First-principles data

| Crystal | Symmetry | measured | Functional | Volume [Å³/atom] |
|---|---|---|---|---|
| ZrRuIrRh | Pmmm | - | r2SCAN | 15.3 |
| B3P2As | P3m1 | - | PBEsol | 12.2 |
| Zr2AlC | R-3m | - | r2SCAN | 17.3 |
| Y8CoAgAu | Cm | - | PET-OMat-S (machine-learned potential) | 26.7 |
| Cr3Si-type Ta3Pt | - | - | vdW-DF-cx | 17.1 |
| CoFe | P-6m2 | CoFe (Pm-3m): volume = 11.66 Å³/atom (diffraction) | SevenNet-l3i5 (machine-learned potential) | 11.0 |
| Ba2Te2Se3S | Amm2 | - | PBEsol | 29.7 |
| CoPTe | Pbca | - | r2SCAN+rVV10 | 16.7 |
| Au2GaTe3 | Cc | - | r2SCAN | 30.0 |
| SiO2 (silicon dioxide) | P6322 | SiO2 (P3221): volume = 12.56 Å³/atom (298 K, diffraction) | SevenNet-0 (machine-learned potential) | 16.3 |
| pyrite-type lead(IV) oxide | - | PbO2 (P42/mnm): volume = 13.88 Å³/atom (diffraction) | r2SCAN | 12.9 |
| Ca5PdAg4 | P4/mmm | - | PET-OMat-S (machine-learned potential) | 25.0 |
| Sr2CdO3 | P-3m1 | - | SevenNet-0 (machine-learned potential) | 16.2 |
| WO3 (tungstic oxide) | P4/nmm | volume = 13.83 Å³/atom (diffraction) | PBEsol | 13.9 |
| AgGe2AsP2 | Cc | - | r2SCAN | 21.8 |
| Zr6AlAs2 | P-62m | - | r2SCAN | 20.4 |
| ZrSiGe | Pm | - | HISS | 17.2 |
| Hg2Zn7CdS4Se6 | Cm | - | r2SCAN | 23.3 |
| Pt4Co | I4/m | - | r2SCAN | 14.7 |
| Ca4AgPd3Zn2 | C2 | - | r2SCAN | 21.8 |
| IrB (iridium monoboride) | P-6m2 | - | r2SCAN | 10.8 |
| CdB2 | P6/mmm | - | OFR2 | 11.2 |
| Mn2Ni12InGa | I4/mmm | - | r2SCAN | 11.6 |
| In2Ga2Al2P3N3 | Pmm2 | - | r2SCAN | 16.7 |